Compound; Space group; Case; Theory; Remark; Result; experiment
Al2PAs; P3m1; -; PBE; -; me* 0.41 mₑ; -
BP; P-6m2; -; r2SCAN+rVV10; -; bulk modulus B 71 GPa; BP (F-43m): bulk modulus 172 GPa
YAgO2; P63/mmc; -; HSE06@PBE; -; calculated Eg (direct) 4.296 eV; -
Ge2In2Te5; P-3m1; -; PET-MAD-S 1.6 (machine-learned potential); doubtful: it includes the strain energy of another functional's geometry; formation energy -0.23 eV atom⁻¹; -
In6S7; P21/m; -; HSEsol; -; calculated Eg (direct) 0.601 eV; band gap 0.75 eV (intrinsic dark conductivity)
Cd3SeTe2; P3m1; under 4.5 GPa pressure; LDA; without LO-TO splitting; maximum zone-center phonon frequency (no LO-TO splitting) 209 cm^-1; -
HfZrTi2O8; I-4m2; -; r2SCAN; -; harmonic mean of the directional hole effective masses 3.485 mₑ; -
Ca3CTe; Pm-3m; -; PBEsol+D3(BJ); -; lowest zone-center optical phonon frequency (negative if imaginary) 90.92 cm^-1; -
Al3As2Sb; I-4m2; biaxial ε∥ = -2%, (001) plane; PBE; -; ε⊥ (normal to the (001) plane) 1.869 %; -
SnPbO3; Amm2; -3.6% (001) biaxial strain, out-of-plane dimension fixed; PBEsol; -; me* 0.29 mₑ; -
η-Hf3N2; -; -; RPBE; -; atomic volume 14.3 Å^3/atom; -
Sn2Bi2Te5; Cm; -; PBEsol; -; "density 7.099 g/cm3; avg. NN distance rNN 3.017 Å; lattice constant a 13.90 Å; unit-cell edge length b 6.260 Å; cell length c 9.829 Å; angle between the a and c axes of the conventional cell 135.0 deg"; -
RuRh; C2/m; biaxial ε∥ = -0.8%, (100) plane; PBE; -; atomic volume 13.7 Å^3/atom; -
rutile SnO2; P42/mnm; biaxial ε∥ = +1%, (001) plane; HSEsol; -; calculated energy band gap 2.16 eV; unstrained SnO2 (P42/mnm): band gap 3.47 eV (298 K)
zinc-blende SnS; -; -; PBE; -; calculated Eg (direct) 0.720 eV; SnS (alpha-SnS, orthorhombic Pnma): smallest direct gap 1.3 eV (single crystal, 300 K, spectroscopic ellipsometry)
Mg3MnO4; Pm-3m; +2% biaxial strain in the (001) plane, other dimensions held; PBEsol; -; "largest on-site spin moment 4.275 μB; direction-averaged in-plane stress σip (positive for tension) 6.600 GPa"; -
Bi4O3Se3; C2; -; r2SCAN+D3(BJ)-ATM; -; calculated Eg (direct) 1.423 eV; -
SnGeSSe; Pm; +2% biaxial strain in the (001) plane; rev-vdW-DF2; -; me* 0.39 mₑ; -
orthorhombic tridymite (SiO2); C2221; biaxial ε∥ = +1%, (001) plane; PBE+D3(BJ); -; "elastic strain energy 0.691 meV per atom; direction-averaged in-plane stress σip (positive for tension) 0.807 GPa"; -
BaAl2SnO6; R32; -; PBEsol; doubtful: the gap is so narrow that the bands may be inverted; me* 0.19 mₑ; -
Pb2CaTa3O9; P4/mmm; biaxial ε∥ = +0.5%, (001) plane; PBEsol; -; atomic volume 13.1 Å^3/atom; -
W2Mo2S7Se; P3m1; biaxial ε∥ = -1%, (0001) plane; HSE06@PBE; -; calculated Eg (direct) 1.795 eV; -
Ti2Si3C5; R3m; biaxial ε∥ = -1.5%, (0001) plane; PBE; -; ε⊥ (normal to the (0001) plane) 0.705 %; -
CoNiSi; F-43m; -; PBE; -; "density of states at the Fermi level 1.916 states/eV per atom; Fermi velocity averaged over the Fermi surface 1.550 10⁵ m/s; electron spin polarization in an energy window around EF -73.37 %; largest on-site spin moment 1.382 μB"; -